formula & space group & system & method & remark & result & experiment \\
\hline
Hf2Al3NbC6 & C2, No. 5 & - & r2SCAN meta-GGA & doubtful: it includes the strain energy of another functional's geometry & alloy formation enthalpy from the C2/m parent compounds Hf5NbC6 and Al5NbC6 104.1 meV atom⁻¹ & - \\
BiNbTe4 & Imma & (110) surface, 5.7 Å film & AM05 & - & IP 4.55 eV & - \\
GeSiN2O & P21 & S substituting for N (next to 2 Ge and 1 Si), 12.5% S & GGA-PBEsol & - & unit-cell edge length a 5.385 Å; cell length b 5.023 Å; c-axis length 5.680 Å; mean dopant-site bond length (CN = 3) 2.301 Å; ΔV/V (per-atom volumes) 4.157 % & - \\
SiO2 & I41/amd, No. 141 & - & GGA-PBEsol & - & unit-cell edge length a 3.501 Å; c-axis length 8.471 Å; calculated density 3.844 g/cm^3; average nearest-neighbour interatomic distance 1.766 Å; mean Si–neighbor distance (6 nearest neighbors) 1.779 Å & SiO2 (amorphous, fused quartz fiber): density 2.2 g/cm³ \\
In6PAs5 & P1, No. 1 & neutral vacant In site (site 6 of 6), 24 atoms per supercell & r2SCAN meta-GGA & - & average outward movement of the atoms coordinating the defect site -0.171 Å; maximum host-atom displacement 0.221 Å & - \\
CeAl3 & Pm-3m & (111) surface, 14.9 Å film & r2SCAN meta-GGA & doubtful & near-Fermi-level density of states (DOS, window half-width ≈ 0.2 eV) 1.337 states/eV per atom & - \\
Ag(100) surface & C2/m, No. 12 & 7.3 Å thin film & EAM (force field) & - & surface energy γ 1.08 J m-2 & Ag (Fm-3m): mean surface energy 1.14 J/m² (crystal-vapour) \\
YInAl2O6 & R3, No. 146 & - & GGA-PBE & - & bulk elastic modulus 175 GPa & - \\
rutile SnO2 & - & - & GGA-PBEsol & - & volume per atom 12.2 Å3/atom & volume 11.91 Å³/atom (diffraction) \\
rocksalt ScN & Fm-3m, No. 225 & - & GGA-PBE & - & shear modulus (VRH average) 155.6 GPa; Young's modulus (Voigt–Reuss–Hill average) 370.3 GPa; elastic modulus C11 387.3 GPa; elastic modulus C12 105.1 GPa; elastic modulus C44 166.0 GPa; polycrystalline Poisson's ratio ν (Hill average) 0.190 & - \\
FeAg3 & Pm-3m, No. 221 & - & EAM (force field) & not the ground state & transverse elastic wave velocity in the polycrystal 2.176 km/s; ΘD (elastic) 288.7 K & - \\
TiTaAlC & P-3m1, No. 164 & Mo-for-Ti substitution, 1/8 substitution & r2SCAN meta-GGA & - & unit-cell edge length a 3.062 Å; c-axis length 13.79 Å; mean dopant-site bond length (CN = 3) 2.116 Å; ΔV/V (per-atom volumes) -0.667 % & - \\